According to HSE06, Al$_{16}$IrCu$_{15}$O$_{32}$ (space group #166) has a calculated width of the largest electronic gap close to E$_F$ of 1.893 eV, a calculated occupied-unoccupied gap of 0.735 eV and a largest single-site spin moment (m$_{max}$) of 1.246 Bohr magnetons.
At the DSH level, zinc diphosphide (space group #33) shows a calculated width of the largest electronic gap close to E$_F$ of 2.121 eV and a calculated occupied-unoccupied gap of 2.121 eV. Experiment gives ZnP2 (P43212) a band gap of 2.22 eV (roughly, an indirect gap, at 4.2 K, by optical absorption, on a single crystal).